Within GGA-PBEsol, TiIrRu2Si4 (Pm) is found to have a volume of 13.5 Å³/atom.

Within GGA-PBE, Ag2CuSn (No. 11) ((001) in-plane biaxial strain of -2.4%) is found to have a volume of 17.8 Å³/atom.

In experiments on ZnGeAs2 (I-42d), the volume is 22.40 Å³/atom (diffraction). chalcopyrite zinc germanium diarsenide was studied in PBE+D3(BJ), where its volume equals 22.6 Å³/atom.

Within LDA, NaBiTe2 (I41/amd) is found to have a volume of 30.8 Å³/atom.